ordered Cs0.5Na1.5S (No. 115) by PBEsol → electron effective mass 0.30 m_e
Lu2CCl2 (No. 166), -1% [1-100] uniaxial strain by r2SCAN+D3(BJ) → a-axis length 3.562 Å, unit-cell parameter c 27.10 Å, mass per unit volume 7.199 g/cm³, average nearest-neighbor distance 2.529 Å, shortest C–neighbor distance in the first coordination shell 2.423 Å, maximum first-shell bond length around carbon 2.442 Å; vs observed: unstrained Lu2CCl2 (3R, R-3m): a = 3.602, c = 27.16 Å
SrAg2SiO3Se (P1) by MACE-MPA-0+D3(BJ) (machine-learned potential) → Voigt–Reuss–Hill shear modulus 19.89 GPa, Hill-averaged Young's modulus 53.11 GPa, Hill-averaged Poisson ratio 0.335, longitudinal sound velocity v_l (polycrystalline) 3.804 km s⁻¹, aggregate shear-wave velocity V_S 1.894 km s⁻¹, θ_D from the mean sound velocity 245.3 K
Al2Ga4InP7 (No. 160) by PBEsol → directional harmonic mean hole mass ⟨1/m_h*⟩⁻¹ 0.333 m_e
Cd3SnSeTe3 (No. 38), [100]–[010] shear strain: +4.5% by r2SCAN-L → theoretical lowest direct bandgap 0.897 eV
BiAs7O12 (P1) by PBEsol+D3 → theoretical E_gap 2.34 eV
A15 CoV3, -3% strain along [001], no Poisson relaxation by MEAM (force field) → energy difference ΔE with respect to the unstrained lattice 9.174 meV per atom, applied uniaxial stress (σ > 0 for tension) -7.800 GPa
CaSiF6 (R-3), -2% uniaxial strain along [0001] by PBE0 → theoretical lowest direct bandgap 10.58 eV, median optical excitation energy 20.26 eV
CrC (Fm-3m), -2% biaxial strain in the (001) plane by r2SCAN (remark: doubtful) → lowest optical-branch frequency at the BZ center (negative for an imaginary mode) 375.9 cm-1
NiCuO2 (No. 12), uud state by HSE06 (remark: doubtful) → ΔE with respect to the FM-start solution 53.95 meV per Ni atom
Ga5InTe3Se3 (No. 8) by r2SCAN+D3(BJ) → electron effective mass 0.26 m_e
AlGaInTe4 (No. 113), P-4 ordered phase, 33% dissimilar pairs by vdW-DF2 (remark: doubtful: it includes the strain energy of another functional's geometry) → configurational energy (I-4 ordering taken as zero) 0.942 meV per atom
GeSc4Se7 (No. 164) by r2SCAN+rVV10 → formation energy -1.61 eV atom⁻¹
S (No. 14), -2.4% [001] uniaxial strain by r2SCAN+D3(BJ) → directional harmonic mean hole mass ⟨1/m_h*⟩⁻¹ 1.210 m_e, energy difference ΔE with respect to the unstrained lattice 0.694 meV per atom, applied uniaxial stress (σ > 0 for tension) -0.303 GPa
1T-TiTe2, under biaxial strain of -3% in the (11-20) plane by rVV10 → V/N 26.9 Å³ per atom; vs observed: unstrained TiTe2 (P-3m1): volume = 26.76 Å³/atom (diffraction)
Cd4Zn4Se7Te (Pmm2), +4.5% shear strain between [001] and [100] by N12-SX → theoretical E_gap 1.59 eV